HSE06+D3 run on dimorphite (tetraarsenic trisulfide), biaxial ε∥ = -1%, (001) plane (remark: doubtful: the cell may not be fully relaxed) finished: atomic volume = 28.4 Å³ per atom; vs experiment: unstrained As4S3 (Pnma): volume = 26.28 Å³/atom (diffraction)
PBEsol+SOC run on erbium gallium oxide (Er3GaO) [Pm-3m, #221] finished: magnetic moment per atom = 1.36 μB/atom
r²SCAN+rVV10 run on Cu2NCl [P-6m2, #187] finished: magnetic moment per atom = 0.05 μB/atom
r²SCAN+rVV10 run on C20H8N2S4 [P21/c], at 2 GPa finished: calculated energy band gap = 2.04 eV
LDA run on ordered In0.125Ga0.625Al0.25As [C2, #5], P = 4.5 GPa finished: calculated energy band gap = 0.78 eV
LDA run on W (tungsten) [Fd-3m, #227], biaxial ε∥ = +1.5%, (001) plane finished: density of electronic states g(E) within roughly 0.2 eV on either side of the Fermi level = 1.274 states/eV per atom, energy relative to the unstrained structure = 3.133 meV/atom, mean biaxial stress (tension positive) = 2.402 GPa
r2SCAN run on SnSeO5 [C2/c, #15], P = 3 GPa finished: lowest photon energy hν with α ≥ 10 μm⁻¹ = 4.230 eV, reflectance (589 nm) = 10.03 %, refractive index n (λ = 589 nm) = 1.927, extinction coefficient k at 589 nm = 0.000, refractive index n (λ = 193 nm) = 2.077, extinction coefficient k at 193 nm = 0.517
PBEsol+D3(BJ) run on Ag-Zn compound AgZn5 [F-43m, #216] (remark: doubtful: it includes the strain energy of another functional's geometry) finished: energy difference ΔE with respect to the P-62m phase = 83.82 meV/atom
MACE-MPA-0 (machine-learned potential) run on Ga-Au-Sn compound Ga2Au2Sn [P3m1, #156] finished: atomic volume = 22.0 Å³ per atom
HSE06 run on PbVS3 [Cmc21], spins ferromagnetic finished: maximum atom-resolved spin moment = 1.101 Bohr magnetons
B3LYP run on lead cadmium zinc selenide (PbCd2ZnSe4) [Cm, #8], biaxial ε∥ = -0.8%, (010) plane finished: calculated energy band gap = 1.26 eV
HSE06 run on Si9C7 [P3m1, #156] finished: density of electronic states g(E) within roughly 0.4 eV on either side of the Fermi level = 0.147 states/eV per atom
GFN1-xTB (tight binding) run on ordered Sn0.4Si0.2Ge0.4 [R3m, #160], biaxial ε∥ = +1.2%, (0001) plane finished: atomic volume = 27.7 Å³ per atom
MACE-MPA-0 (machine-learned potential) run on Co4CuNiAl2 [Cmmm] finished: minimum optical phonon frequency ω_min at the Γ point (imaginary modes negative) = 53.17 cm-1
r2SCAN run on TiTaRe3 [Fmm2], -2.4% biaxial strain in the (001) plane finished: longest Ta–neighbour distance in the first coordination sphere = 2.760 Å, strain perpendicular to the (001) plane = 2.178 %
MACE-MPA-0+D3(BJ) (machine-learned potential) run on CsKO8BrCl [R3m] finished: formation energy per atom = -0.81 eV atom⁻¹